DFT results

Formula & Symmetry & Case & expt. & Theory & Result \\
\hline
Hf2ZrTiSe8 & I-42m & - & - & HSEsol & theoretical bandgap 0.98 eV \\
GaAl$_2$BN$_4$ & Aem2 & - & - & PET-OMat-S (machine-learned potential) & VRH shear modulus G 146.5 GPa; Hill Young's modulus E$_H$ 358.3 GPa; maximum zone-centre vibrational frequency of the computational cell 843.1 cm^-1; E − E(I-4 ordering) 1.153 meV per atom \\
O3-type sodium chromium disulfide & - & - & ordered moment = 3 μB (O3-type layered, rhombohedral, for Cr, quoted experimental value) & DFT-LDA & maximum atom-resolved spin moment 3.064 μ_B \\
cubic lanthanum dihydride & - & started as fluorite & volume = 15.09 Å³/atom (diffraction) & PW91 & mean atomic volume 15.0 Å³ per atom \\
Co-Ni-Cu-Zn compound Co$_3$NiCu$_3$Zn & P-6m2 & - & - & LAK & density of states N(E) averaged over approximately E$_F$ ± 0.2 eV 0.677 states/eV per atom; spin polarization near the Fermi level -54.31 %; maximum atom-resolved spin moment 1.979 μ_B \\
Y$_2$PN & P4/mmm & - & - & DFT (PBE) & E$_f$ -1.37 eV atom⁻¹ \\
Zn$_4$S$_2$TeSe & P-4m2 & - & - & PET-OMat-S (machine-learned potential) & lowest zone-centre optic mode frequency (negative when imaginary) 34.71 cm^-1 \\
Cd4SSe2Te & Pm & +1% biaxial strain in the (001) plane & - & DFT (PBEsol) & mean atomic volume 29.0 Å³ per atom \\